Calculated properties

Formula & Space group & System & Functional & Result & measured \\
\hline
AlB2-type magnesium diboride & P6/mmm & ε$_{biax}$ = -2.4% in the (11$\bar{2}$0) plane, all other strains zero & DFT (r2SCAN) & density of states within about 0.2 eV of the Fermi level 0.214 states/eV per atom; mean Fermi velocity 8.874 10⁵ m/s; Drude plasma energy (mean over directions) 7.352 eV; resistivity times mean free path, ρλ (mean over directions) 8.794 10⁻¹⁶ Ω m²; energy relative to the unstrained cell 14.44 meV/atom; mean in-plane stress, positive in tension -10.73 GPa & unstrained MgB2 (P6/mmm): plasma energy = 6.3 eV (in the basal plane, 295 K, ellipsometry and reflectivity) \\
InAlSb2 & P-4m2 & -1.5% biaxial strain in the (001) plane & DFT-PBEsol & volume 31.4 Å³ per atom & - \\